Simulation summary

With TASK, we obtain for Sn4S3Se (Pmm2) (on the lattice of Pb4S3Se) a calculated direct band gap of 1.686 eV. In experiments on SnS0.75Se0.25 (alloy, orthorhombic, Pnma), the smallest direct gap is 1.2 eV (film, UV-Vis transmission).

Calculations on NiMo₈ (I4/mmm, no. 139) with SG4 yield a N(E) within ~0.2 eV of EF of 1.080 states/eV per atom.